DFT results

formula  space group  case  theory  remark  result  experiment
monoclinic Mg3BeZn2S6  Cm, No. 8  -  PET-OMAD-S (machine-learned potential)  -  lowest q = 0 optical phonon frequency ν_opt (minus sign if imaginary) 66.75 cm-1  -
MoReTe4  P-6m2  -  rev-vdW-DF2  -  V/N 25.5 Å3/atom  -
zinc-blende CdSe  F-43m  +2.4% biaxial strain in the (110) plane  PBEsol  -  V/N 28.7 Å3/atom  unstrained CdSe (P63mc): volume = 28.05 Å³/atom (diffraction)
orthorhombic ordered In0.25Al0.75Sb0.25As0.75  Pmm2, No. 25  -  PBEsol  -  V/N 25.7 Å3/atom  -
cubic MgScIr4  F-43m, No. 216  on the lattice of MgYIr4  HSE12s  -  calculated VBM–CBM gap 0.00 eV  -
rhombohedral In7P2AsSb4  R3m, No. 160  -  PBEsol  -  ΔE_f -0.08 eV per atom  -
tetragonal Cs2CoF5  P4/mmm, No. 123  -  r2SCAN+rVV10  -  V/N 20.8 Å3/atom  -
Al4P3As  R3m  -  TASK  -  electron effective mass m* 0.32 mₑ  -
tetragonal Ca2Au4AgSn3  P-4m2, No. 115  -  PET-OMat-S (machine-learned potential)  -  ΔE_f -0.46 eV per atom  -
CdTiSO6  P-31c  -  PBEsol  -  lowest q = 0 optical phonon frequency ν_opt (minus sign if imaginary) 60.44 cm-1  -
orthorhombic PtSn4  Ccce, No. 68  +0.75% shear strain between [010] and [001]  HSE06  -  DOS within ~0.2 eV of E_F 0.237 states/eV per atom; energy difference ΔE with respect to the unstrained lattice 0.131 meV/atom; stress in shear 0.221 GPa  -
tetragonal Na3CrO4  I-42m, No. 121  -  CHGNet 0.3.0 (machine-learned potential)  -  incompressibility 36 GPa  -
wurtzite HgSe  P63mc  -  PBEsol  -  incompressibility 53 GPa  HgSe (F-43m): bulk modulus = 48.3 GPa
CaAl2Te4  I422  -  B1WC  -  calculated E_g (direct) 2.369 eV  -
Hf2Pt3  Cmcm  on the lattice of Ti2Pt3  r2SCAN  -  DOS within ~0.2 eV of E_F 0.406 states/eV per atom  -
trigonal GaPbIO6  P312, No. 149  -  PBEsol  -  electron effective mass m* 0.47 mₑ  -
rhombohedral K5AuP2  R-3m, No. 166  -  HSE06  -  V/N 30.4 Å3/atom  K5AuP2 (P63/mmc): volume = 32.18 Å³/atom (diffraction)
trigonal Pd4In3Sn2Sb  P3m1, No. 156  on the lattice of Au4In3Sn2Sb  MS0  -  DOS within ~0.2 eV of E_F 0.385 states/eV per atom  -
monoclinic Cu2SiS3  Cc  +3.6% shear strain between [100] and [010]  DD-RSH-CAM  -  calculated VBM–CBM gap 3.01 eV  unstrained Cu2SiS3 (Cc): band gap = 2.56 eV (powder)
orthorhombic CaLaGaSn  Amm2, No. 38  -  LDA  doubtful: it includes the strain energy of another functional's geometry  ΔE_f -0.66 eV per atom  -
orthorhombic MnAuNiAl  Pmmm, No. 47  -  PBEsol+DMFT  not the ground state  largest long-lived d-shell local moment in the paramagnetic state 3.269 μ_B; largest instantaneous d-shell magnetic moment 3.456 μ_B  -
rhombohedral Sc6TeO12  R-3, No. 148  at 8 GPa  r2SCAN  -  V/N 11.0 Å3/atom  -
tetragonal Tl2NbSCl5  I4mm, No. 107  -  PET-MAD-S 1.6 (machine-learned potential)  -  lowest q = 0 optical phonon frequency ν_opt (minus sign if imaginary) -48.38 cm-1  -
tetragonal Ca5Ga4Ge  P4/mmm, No. 123  on the lattice of Ca5Ga4Sn  HSE06  -  DOS within ~0.2 eV of E_F 0.374 states/eV per atom  -
monoclinic NiPS3  C2/m, No. 12  +3% uniaxial strain along [100]  LDA  -  largest on-site spin moment 0.998 μ_B  unstrained NiPS3 (monoclinic layered honeycomb, C2/m): ordered moment = 1.05 μB (for Ni, quoted from earlier experiment)
monoclinic Mo3Si4Ge2  C2, No. 5  -  PET-OMAD-S (machine-learned potential)  -  VRH shear modulus G 123.9 GPa; VRH-averaged elastic modulus E 306.1 GPa; ν_H 0.235; longitudinal wave velocity of the polycrystalline aggregate 6.990 km/s; v_t (polycrystal) 4.114 km/s; Θ_D (elastic) 566.7 K  -
cubic WRu3  Pm-3m, No. 221  -  HSE06  -  DOS within ~0.2 eV of E_F 0.695 states/eV per atom; ⟨v_F⟩ 6.011 10⁵ m/s  -
hexagonal NaCaLuH6  P-6, No. 174  +0.8% biaxial strain in the (11-20) plane  r2SCAN+rVV10  doubtful  hole eff. mass (directional harmonic avg.) 1.393 mₑ  -
orthorhombic MoAs2  Cmc2_1, No. 36  -1% biaxial strain in the (001) plane  r2SCAN  -  longest center-to-vertex distance in the As coordination polyhedron 2.595 Å; ε_zz (z normal to the (001) plane) 0.759 %  -
rhombohedral CoCu4Al2  R-3m, No. 166  -  r2SCAN  -  DOS within ~0.2 eV of E_F 0.417 states/eV per atom; spin polarization ratio near the Fermi energy -24.90 %; largest on-site spin moment 1.056 μ_B  -
orthorhombic Al5Ag  Pmma, No. 51  -  r2SCAN+SOC  -  V/N 16.4 Å3/atom  -
orthorhombic MgCrO3  Cmcm, No. 63  -  r2SCAN  -  net magnetic moment μ 0.40 μ_B/atom  -